First-principles data

* CdTe2O5 (No. 15): GGA-PBEsol density 5.888 g/cm3, average nearest-neighbor distance 1.947 Å, unit-cell edge length a 8.521 Å, b lattice parameter 11.32 Å, unit-cell edge length c 5.586 Å, β (conventional cell) 110.4 °
* AlB4N5 (No. 44): r²SCAN density 3.470 g/cm3, average nearest-neighbor distance 1.593 Å, unit-cell edge length a 2.657 Å, b lattice parameter 13.40 Å, unit-cell edge length c 3.770 Å, mean bond length between the Al site and its 4 nearest neighbours 1.806 Å
* Be2ZnCd2SSe4 (No. 8), P1 ordered phase, 50% dissimilar pairs: HSE density 4.969 g/cm3, average nearest-neighbor distance 2.319 Å, unit-cell edge length a 6.810 Å, b lattice parameter 20.06 Å, unit-cell edge length c 6.808 Å, β (conventional cell) 109.4 °
* Cu4Ga (No. 121): r²SCAN density 7.830 g/cm3, average nearest-neighbor distance 2.359 Å, unit-cell edge length a 4.816 Å, unit-cell edge length c 5.924 Å, mean bond length between the Cu site and its 11 nearest neighbours 2.676 Å
* Mo2NiAs (P21/m): r²SCAN density 9.592 g/cm3, average nearest-neighbor distance 2.470 Å, unit-cell edge length a 5.189 Å, b lattice parameter 3.894 Å, unit-cell edge length c 5.750 Å, β (conventional cell) 104.1 °
* CaCu (No. 194): GGA-PBEsol density 3.349 g/cm3, average nearest-neighbor distance 2.691 Å, unit-cell edge length a 4.126 Å, unit-cell edge length c 13.94 Å, mean bond length between the Ca site and its 6 nearest neighbours 3.000 Å; vs measured: CaCu (α, Pnma): density = 3.52 g/cm³ (X-ray diffraction)
* ordered Na0.8Cs0.2H (No. 166): r²SCAN density 2.268 g/cm3, average nearest-neighbor distance 2.524 Å, unit-cell edge length a 3.596 Å, unit-cell edge length c 45.08 Å, mean bond length between the Na site and its 6 nearest neighbours 2.478 Å
* ScSnO (P4/nmm): GGA-PBEsol density 5.822 g/cm3, average nearest-neighbor distance 2.391 Å, unit-cell edge length a 3.745 Å, unit-cell edge length c 7.307 Å, mean bond length between the Sc site and its 4 nearest neighbours 2.092 Å
* PtTa2S2Se4 (P3m1): r2SCAN+D3(BJ) density 7.986 g/cm3, average nearest-neighbor distance 2.530 Å, unit-cell edge length a 3.452 Å, unit-cell edge length c 18.87 Å, mean bond length between the Pt site and its 6 nearest neighbours 2.427 Å
* PbHg3Te4 (No. 160): HSE density 7.163 g/cm3, average nearest-neighbor distance 2.875 Å, unit-cell edge length a 4.658 Å, unit-cell edge length c 48.82 Å, mean bond length between the Hg site and its 4 nearest neighbours 2.851 Å
* BaY2Se3 (No. 164), P3m1 ordered phase, 17% dissimilar pairs: r²SCAN density 5.591 g/cm3, average nearest-neighbor distance 2.981 Å, unit-cell edge length a 4.237 Å, unit-cell edge length c 21.09 Å
* VMnPt4Al2 (No. 99): GGA-PBEsol density 13.71 g/cm3, average nearest-neighbor distance 2.682 Å, unit-cell edge length a 3.946 Å, unit-cell edge length c 7.311 Å, mean bond length between the V site and its 12 nearest neighbours 2.728 Å
* Sr3Zn6Al3PbGe2 (Fmm2): r²SCAN density 5.633 g/cm3, average nearest-neighbor distance 2.730 Å, unit-cell edge length a 6.237 Å, b lattice parameter 18.73 Å, unit-cell edge length c 10.99 Å, mean bond length between the Al site and its 5 nearest neighbours 2.599 Å
* TaCu3 (Pmmn): GGA-PBEsol density 11.96 g/cm3, average nearest-neighbor distance 2.532 Å, unit-cell edge length a 4.265 Å, b lattice parameter 5.584 Å, unit-cell edge length c 4.332 Å, mean bond length between the Ta site and its 12 nearest neighbours 2.644 Å
* Au6In2Sb (C2/m): GGA-PBEsol density 14.79 g/cm3, average nearest-neighbor distance 2.803 Å, unit-cell edge length a 4.954 Å, b lattice parameter 15.75 Å, unit-cell edge length c 4.953 Å, β (conventional cell) 117.0 °
* Rb2NaSbO4 (I-4): GGA-PBEsol density 4.004 g/cm3, average nearest-neighbor distance 2.202 Å, unit-cell edge length a 6.303 Å, unit-cell edge length c 7.926 Å, mean bond length between the Rb site and its 4 nearest neighbours 2.910 Å
* IrI3 (No. 12): r2SCAN+rVV10 density 7.259 g/cm3, average nearest-neighbor distance 2.670 Å, unit-cell edge length a 6.824 Å, b lattice parameter 11.82 Å, unit-cell edge length c 6.834 Å, β (conventional cell) 108.0 °; vs measured: density = 7.4 g/cm³ (monoclinic), a = 6.802, b = 11.791 Å (single crystal, 298 K, single-crystal X-ray diffraction, on the paper's own axes)
* Zn4SeSTe2 (I-4): r²SCAN density 5.292 g/cm3, average nearest-neighbor distance 2.444 Å, unit-cell edge length a 5.822 Å, unit-cell edge length c 11.62 Å, mean bond length between the Zn site and its 4 nearest neighbours 2.524 Å
* Cu3ZnAl2 (No. 123): GGA-PBEsol density 6.728 g/cm3, average nearest-neighbor distance 2.547 Å, unit-cell edge length a 3.021 Å, unit-cell edge length c 8.382 Å, smallest separation between any copper atom and another atom 2.542 Å
* EuAgSF (No. 129): GGA-PBEsol density 7.404 g/cm3, average nearest-neighbor distance 2.573 Å, unit-cell edge length a 3.956 Å, unit-cell edge length c 8.910 Å, mean bond length between the S site and its 4 nearest neighbours 2.682 Å
* Zn2Sr (No. 227): GGA-PBEsol density 5.584 g/cm3, average nearest-neighbor distance 3.006 Å, unit-cell edge length a 8.039 Å, mean bond length between the Sr site and its 16 nearest neighbours 3.370 Å
* NbPt3Se6Te2 (P3m1): rev-vdW-DF2 density 8.671 g/cm3, average nearest-neighbor distance 2.603 Å, unit-cell edge length a 3.781 Å, unit-cell edge length c 21.76 Å, mean bond length between the Nb site and its 6 nearest neighbours 2.672 Å
* KTlCdSiS4 (No. 23): HSE density 4.265 g/cm3, average nearest-neighbor distance 2.474 Å, unit-cell edge length a 6.560 Å, b lattice parameter 7.793 Å, unit-cell edge length c 7.801 Å, mean bond length between the Si site and its 4 nearest neighbours 2.146 Å
* TaNbPdTe6 (Cm): r2SCAN+rVV10 density 7.711 g/cm3, average nearest-neighbor distance 2.717 Å, unit-cell edge length a 13.70 Å, b lattice parameter 3.590 Å, unit-cell edge length c 11.27 Å, β (conventional cell) 117.1 °
* GaTaO4 (Imm2): HSE density 7.991 g/cm3, average nearest-neighbor distance 1.935 Å, unit-cell edge length a 6.557 Å, b lattice parameter 6.581 Å, unit-cell edge length c 12.12 Å
* CaNiCl6 (No. 148): HSE density 2.739 g/cm3, average nearest-neighbor distance 2.290 Å, unit-cell edge length a 6.189 Å, unit-cell edge length c 17.07 Å, mean first-shell distance at the Cl site 2.216 Å
* AuMnS2 (No. 15): GGA-PBEsol density 8.022 g/cm3, average nearest-neighbor distance 2.283 Å, unit-cell edge length a 14.55 Å, b lattice parameter 3.257 Å, unit-cell edge length c 5.720 Å, β (conventional cell) 105.1 °
* Au2SnBi (No. 8): r²SCAN density 12.27 g/cm3, average nearest-neighbor distance 2.839 Å, unit-cell edge length a 11.19 Å, b lattice parameter 8.965 Å, unit-cell edge length c 9.591 Å, β (conventional cell) 125.6 °
* SrPb2Te3 (No. 71): GGA-PBEsol density 7.098 g/cm3, average nearest-neighbor distance 3.236 Å, unit-cell edge length a 4.605 Å, b lattice parameter 6.494 Å, unit-cell edge length c 13.85 Å, mean bond length between the Pb site and its 6 nearest neighbours 3.243 Å
* ordered In0.6Al0.4P (No. 166): r²SCAN density 4.878 g/cm3, average nearest-neighbor distance 2.621 Å, unit-cell edge length a 3.758 Å, unit-cell edge length c 46.21 Å, mean bond length between the P site and its 6 nearest neighbours 2.664 Å
* ZrWGe (No. 139): r²SCAN density 10.79 g/cm3, average nearest-neighbor distance 2.740 Å, unit-cell edge length a 3.864 Å, unit-cell edge length c 14.33 Å, mean bond length between the W site and its 8 nearest neighbours 2.727 Å
* RbLiCoSe2 (No. 119): GGA-PBEsol (remark: not the ground state) density 4.612 g/cm3, average nearest-neighbor distance 2.645 Å, unit-cell edge length a 4.040 Å, unit-cell edge length c 13.64 Å, mean bond length between the Co site and its 4 nearest neighbours 2.423 Å